[r2SCAN] La3Pd20Si6 (No. 225): atomic volume = 16 Å³/atom
[r2SCAN] PdSbAs (No. 198): atomic volume = 21 Å³/atom
[r2SCAN] Ca2Ir2O7 (Imma): atomic volume = 12 Å³/atom
[r2SCAN+rVV10] Ho5NiBi2 (No. 62): atomic volume = 26 Å³/atom
[B3LYP] Au31InS16 (No. 166): atomic volume = 27 Å³/atom
[r2SCAN+rVV10] MgZn3O4 (Cm): atomic volume = 12 Å³/atom
[r2SCAN+rVV10] Bi4O7 (No. 2): atomic volume = 15 Å³/atom [experimental value: volume = 15.47 Å³/atom (diffraction)]
[r2SCAN] Mo2Co (No. 140): atomic volume = 14 Å³/atom
[r2SCAN] SrZnF4 (I41/a): atomic volume = 14 Å³/atom [experimental value: volume = 14.42 Å³/atom (diffraction)]
[r2SCAN+rVV10] Ag2HgGeTe3Se (Cm): atomic volume = 30 Å³/atom
[r2SCAN] Ga4SnSb2Te (I-4): atomic volume = 29 Å³/atom
[r2SCAN0] Hf7Sn8TaF48 (I4/mmm): atomic volume = 21 Å³/atom
[r2SCAN+rVV10] half-Heusler ZrCoBi: atomic volume = 20 Å³/atom
[r2SCAN+rVV10] HfTi2N2 (Immm): atomic volume = 12 Å³/atom
[r2SCANh] Li4Ni2Fe5O12 (P21): atomic volume = 9 Å³/atom
[r2SCAN] Nb6RhAu (Pm-3): atomic volume = 17 Å³/atom